Q: What does r2SCAN give for the tetragonal BiF4Sr3(101) surface (P4/mmm, #123)?
A: The E_vac − E_F is 3.0 eV.

Q: What does HSE06 with spin-orbit coupling give for monoclinic bismuth orthoborate (BiBO3) (Cc, #9)?
A: The HSE06 Rashba fraction of the VBM spin texture is 100 %.

Q: What does PBEsol, with the gap widened to HSE06's give for tetragonal silver(I) iodide (P4/nmm, #129) (carriers: both)?
A: The high-frequency dielectric constant with the band gap corrected to the HSE06 value is 5.1 and the static relative permittivity ε_r with the bandgap opened to match HSE06 is 9.7.

Q: What does r2SCAN give for BaY4Ga2Te4 (P63/mmc)?
A: The a* − b* is -2.0.

Task: estimate the HSE06, on the structure from r²SCAN, of the electrons alone, at long wavelengths result for monoclinic gadolinium pyrosilicate (Gd2Si2O7) (P2_1/c, #14).
Answer: linear birefringence 0.029 and RI 1.830

Q: What does HSE06 give for rhombohedral GeHf4Se9 (R-3m, #166)?
A: The calculated E_g (direct) is 1.37 eV.

Q: What does r2SCAN give for cubic CSi7 (P-43m, #215)?
A: The theoretical density is 2.51 g cm⁻³, the energy above the convex hull of competing phases is 260 meV per atom and the density of states at the Fermi level is 0.02 per eV per atom.

Q: What does r2SCAN give for delta-GaSe (P63mc)?
A: The calculated Kane parameter E_p for the transition across the lowest direct bandgap is 3.19 eV.

Task: estimate the r²SCAN+U result for monoclinic O4TaTi (Pc, #7).
Answer: E_f -3.2 eV atom⁻¹

When CdGeP2 (I-42d) is measured, the volume is 22.15 Å³/atom (diffraction).
Task: estimate the r2SCAN result for cadmium germanium phosphide chalcopyrite.
Answer: mean atomic volume 22 Å^3/atom

Q: What does r2SCAN give for the cubic OsRu3Si4(211) surface (Im-3m, #229)?
A: The surface energy is 2.1 J/m2.

Q: What does r2SCAN give for trigonal N4Tb5Y (P-3m1, #164)?
A: The lowest optical phonon frequency is 31 1/cm, the maximum zone-center phonon frequency without the nonanalytic correction is 515 1/cm and the frequency of Y vibrating in phase with its periodic images is 47 1/cm.

Task: estimate the r2SCAN result for PdPtBe2 (P4/mmm).
Answer: bulk modulus K 206 GPa

Task: estimate the r²SCAN with the gap of HSE06, with independent particles result for tetragonal iron silicon sulfide (Fe2SiS4) (P-42m, #111).
Answer: Im(ñ) of the film at 193 nm 0.88 and film RI at 193 nm 1.99

Q: What does r2SCAN give for PrAuAl (Pnma)?
A: The shear modulus is 35 GPa and the elastic modulus (E) is 92 GPa.

Q: What does r2SCAN give for the orthorhombic BBeHf2(001) surface (Amm2, #38)?
A: The surface energy is 1.8 J/m2.

Task: estimate the r²SCANh, of the electrons alone, at long wavelengths result for monoclinic AsLaS3 (P2_1/m, #11).
Answer: linear birefringence 0.250 and RI 2.628

As measured, ZnGeAs2 (I-42d) has a volume of 22.40 Å³/atom (diffraction).
Q: What does HSE06 give for chalcopyrite zinc germanium arsenide?
A: The mean atomic volume is 23 Å^3/atom.

Q: What does r2SCAN give for tetragonal Cu3GaI2Te2 (P-4m2, #115)?
A: The magnetization M is 0.0 μB/atom.

Q: What does HSE06+D3 give for rhombohedral Ge4MgSe2 (R-3m, #166)?
A: The E_f is -0.5 eV atom⁻¹.

Q: What does r2SCAN give for the (211) surface of Nb3W (Fm-3m)?
A: The surface energy is 2.8 J/m2.

Task: estimate the r2SCAN result for the rhombohedral CuGeIr3NaSb2SnTa3(11-20) surface (R3m, #160).
Answer: E_vac − E_F 4.2 eV

Task: estimate the AMSET without the carriers' screening of phonons (r²SCAN's bands fitted to HSE06's, with spin-orbit coupling) result for rhombohedral ScSiTe3 (R-3, #148) (temperature: 600, bands: hse06, carriers: electrons, doping: 19).
Answer: AMSET electron drift mobility at T = 600 K 25 cm²/(V s), AMSET-calculated n-type mobility at 600 K along the axis with the second-highest mobility 38 cm²/(V s), POP share of the total electron scattering rate at 600 K (pure crystal) 97 %, electron POP scattering rate at 600 K (undoped crystal) 92.3 per ps, electron mobility at n = 10¹⁹ cm⁻³ and 600 K (AMSET) 20 cm²/(V s) and σ (AMSET, n_e = 10¹⁹ cm⁻³, T = 600 K) 31 S/cm

Task: estimate the r2SCAN result for Ba6WO6F6 (R-3).
Answer: shear modulus 25 GPa and elastic modulus (E) 68 GPa

Task: estimate the HSE06 result for triclinic O11TeZr4 (P-1, #2).
Answer: mean atomic volume 15 Å^3/atom

Q: What does r2SCAN give for tetragonal B2CoNb2 (P4/mbm, #127)?
A: The largest local moment is 1.70 μB, the saturation magnetic polarisation J_s is 0.42 T, the magnitude of the spin polarization at the Fermi level is 6 % and the energy change from FM to the most stable non-FM ordering is 18 meV per magnetic atom.

Task: estimate the r2SCAN result for orthorhombic CaNbO4Ta (Pma2, #28).
Answer: E_f -2.9 eV atom⁻¹

Task: estimate the r²SCAN+U result for tetragonal GeO6W2 (P4_2/mnm, #136).
Answer: E_f -2.0 eV atom⁻¹

Task: estimate the r2SCAN result for monoclinic F2MoO16ReW4 (C2/m, #12).
Answer: theoretical density 6.59 g cm⁻³, energy above the convex hull of competing phases 0 meV per atom, cohesive energy 6.08 eV atom⁻¹ and density of states at the Fermi level 0.21 per eV per atom

Q: What does strained cells' stresses (r²SCAN+rVV10) give for rhombohedral Ge2LiSbTe4 (R3m, #160) (temperature: 600, bands: hse06, carriers: holes, doping: 19)?
A: The P-wave modulus M as provided to AMSET is 66 GPa.

Q: What does r2SCAN give for cubic AgGa3 (Pm-3m, #221)?
A: The magnetization M is 0.0 μB/atom.

Q: What does r2SCAN give for Sr2ZrTi(BO3)4 (R-3)?
A: The electronic contribution to the dielectric constant from r2SCAN is 3.46.